First-principles data

C22H8F8I4 [P-1] / r²SCAN+rVV10 / V/N: 13.8 A^3/atom; vs measured: volume = 14.97 Å³/atom (296 K, diffraction)
Ca-Mg-Ag compound Ca3MgAg [P21/m] / r²SCAN / imaginary part of the interband dielectric function at 0.5 eV: 81 / imaginary part of the interband dielectric function at 0.75 eV: 51 / imaginary part of the interband dielectric function at 1 eV: 29 / imaginary part of the interband dielectric function at 1.25 eV: 16 / imaginary part of the interband dielectric function at 1.5 eV: 10 / imaginary part of the interband dielectric function at 2 eV: 5.1
Nb-Fe-Ni compound Nb4FeNi [P4/mcc] / r²SCAN / C11: 283 GPa / C12: 146 GPa / C13: 133 GPa / C33: 313 GPa / C44: 56.4 GPa / C66: 41.5 GPa
cesium potassium cobalt bromide (Cs3KCo2Br8) [P-3m1] / r²SCAN+U+rVV10 / electron effective mass: 24.00 m₀
sodium iron osmium oxide (Na2FeOsO6) [C2/m] / r²SCAN / average on-site plus induced spin moment μ_s per Fe: 3.99 Bohr magnetons
CrNaP2S6 [P21/c] / r²SCAN / C44: 21.6 GPa / C55: 5.7 GPa / C66: 2.5 GPa / C15: -2.7 GPa / C25: -3.6 GPa / C35: -4.3 GPa
cesium dysprosium tin iodide (CsDySnI6) [P312] / r²SCAN+rVV10 / V/N: 49.2 A^3/atom
Cs2LiLa(BO3)2 [Pbcm] / r²SCAN / shear modulus: 25.2 GPa / modulus of elasticity: 65.8 GPa / Poisson's ratio σ: 0.30 / density ρ: 4.59 g cm⁻³ / hydrostatic bulk modulus: 55.0 GPa / universal anisotropy: 0.23